DFT results

When hexagonal Ba2NiCuAs2 (space group P-6m2) is calculated with DFT-PBEsol, the density is 6.412 g/cm³, the mean distance to the nearest neighbour is 2.716 Å, the lattice constant a is 4.171 Å, the lattice constant c is 9.396 Å and the mean distance from the Ba site to its 12 nearest neighbours is 3.364 Å.
We ran hybrid DFT (HSE06) on tetragonal InCu2Sb (space group P4/mmm) and found that its calculated band gap is 0.00 eV.
When hexagonal Sc5Ge3 (space group P6_3/mcm) is calculated with HISS, the volume is 19.9 Å³ per atom.
We ran GFN1-xTB (tight binding) on rhombohedral InGaAl5P7 (space group R3m) ((0001) in-plane biaxial strain of +2%) and found that its energy relative to the unstrained cell is 7.673 meV/atom and its mean in-plane stress, positive in tension is 2.683 GPa.
We ran DFT-PBEsol on trigonal HfCr3Al2C2 (space group P3m1) and found that its energy of formation is -0.28 eV per atom.
When hexagonal CdAg3 (space group P6_3/mmc) is calculated with SevenNet-l3i5 (machine-learned potential), the energy of formation is -0.05 eV per atom.
We ran DFT (r2SCAN) on rhombohedral AgAsSeS (space group R3m) and found that its volume is 20.2 Å³ per atom.
We ran DFT-PBEsol on cubic ordered Cs0.25Li0.75TaO3 (space group Im-3) and found that its density is 7.702 g/cm³, its mean distance to the nearest neighbour is 2.072 Å, its lattice constant a is 7.726 Å and its mean distance from the Cs site to its 12 nearest neighbours is 2.799 Å.
When ZrTiGeSi3 (space group C2) is calculated with AM05, the density of states within about 0.2 eV of the Fermi level is 0.364 states/eV per atom.
We ran HSE06+D3(BJ) on monoclinic C10H2I2O2S2 (space group P2_1/c) (under 3 GPa) and found that its volume is 13.8 Å³ per atom. Experimentally, C10H2I2O2S2 (P21/c) at ambient pressure has a volume of 16.37 Å³/atom (93 K, diffraction).
We ran MS-B86bl on triclinic BaAg2SnSe3Te (space group P1) and found that its hole mass (harmonic mean over directions) is 0.420 m_e and its median energy of the optical transitions is 4.208 eV.
When monoclinic SrMgNiPdSi2 (space group Cm) is calculated with MS-PBEl, the density of states within about 0.4 eV of the Fermi level is 0.419 states/eV per atom.